DFT results

r2SCAN+U gives CuZnMoO$_5$ (#12) a volume of 13.8 Å³/atom.
PBEsol gives Cr2AlC MAX phase (P63/mmc) a volume of 10.8 Å³/atom.
OFR2 predicts that antiperovskite Co$_3$SnC has a volume of 11.1 Å³/atom.
r2SCAN+rVV10 predicts that Li$_2$SnSiS$_4$ (#121) has a volume of 19.6 Å³/atom.
When Ga4GeO8 (C2/m) is measured, the volume is 10.84 Å³/atom (diffraction). HSE06 gives α-Ga$_4$GeO$_8$ a volume of 10.9 Å³/atom.
r2SCAN gives Bi2O2(SO3) (Aem2) a volume of 15.8 Å³/atom.
r2SCAN+rVV10 predicts that CsPd$_2$Sb (#194) has a volume of 28.9 Å³/atom.
r2SCAN predicts that IrCu (#166) has a volume of 13.1 Å³/atom.
optB86b-vdW gives Y3Ge2 (P4/mbm) a volume of 24.0 Å³/atom.
r2SCAN predicts that ScCo6Ge6 (P6/mmm) has a volume of 12.8 Å³/atom.
HSE06+D3 gives Si2Se (Cmcm) a volume of 22.0 Å³/atom.
r2SCAN+U gives MnSi$_2$O$_6$ (#136) a volume of 8.3 Å³/atom.
r2SCAN gives Ti5Al2CN2 (R-3m) a volume of 12.7 Å³/atom.
r2SCAN predicts that LiScO$_2$ (#141) has a volume of 10.1 Å³/atom.
r2SCAN+rVV10 gives sulvanite-type Cu$_3$TaSe$_4$ a volume of 22.1 Å³/atom.
As measured, CaFe4O6 (Cmcm) has a volume of 10.61 Å³/atom (diffraction). r2SCAN+rVV10 predicts that CaFe$_4$O$_6$ (#63) has a volume of 10.3 Å³/atom.
As measured, Ag2ReCl6 (R-3) has a volume of 23.19 Å³/atom (293 K, diffraction). r2SCAN+rVV10 gives Ag$_2$ReCl$_6$ (#148) a volume of 22.5 Å³/atom.
r2SCAN gives SmCdGa (#189) a volume of 22.9 Å³/atom.
As measured, Ba5Ta4O15 (P-3m1) has a volume of 14.23 Å³/atom (diffraction). HSE06 gives hexagonal perovskite Ba$_5$Ta$_4$O$_{15}$ a volume of 14.3 Å³/atom.
r2SCAN+U+rVV10 predicts that Ba$_4$CaCu$_2$O$_6$(CO$_3$) (#38) has a volume of 15.8 Å³/atom.
In the lab, Bi2TeSe2 (R-3m) shows a volume of 29.43 Å³/atom (diffraction). HSE06+D3 gives Bi2TeSe2 (R3m) a volume of 28.8 Å³/atom.
r2SCAN+rVV10 gives InSnTe$_2$ (#166) a volume of 30.6 Å³/atom.
r2SCAN+U predicts that Cu$_2$CoO$_4$ (#12) has a volume of 10.1 Å³/atom.
r2SCAN+U predicts that FeV(PO$_4$)$_2$F$_2$ (#2) has a volume of 11.9 Å³/atom.